{"formula": "copper manganese gallium selenide CuMnGaSe3", "sg": "Cm, no. 8", "xc": "r2SCAN meta-GGA", "calculated minimum vertical gap between the valence and conduction bands [eV]": 0.72}
{"formula": "KCN", "sg": "P63mc, no. 186", "xc": "HSE06 hybrid DFT", "calculated minimum vertical gap between the valence and conduction bands [eV]": 7.07}
{"formula": "ZnMoO4", "sg": "I-4", "observed": "ZnMoO4 (P2/c): optical gap = 3.17 eV (at an unstated temperature, by optical absorption, on a powder of microcrystals)", "xc": "HSE06 hybrid DFT", "calculated minimum vertical gap between the valence and conduction bands [eV]": 6.04}
{"formula": "Sr2BN2Br", "sg": "R-3m, no. 166", "xc": "HSE06 hybrid DFT", "calculated minimum vertical gap between the valence and conduction bands [eV]": 4.08}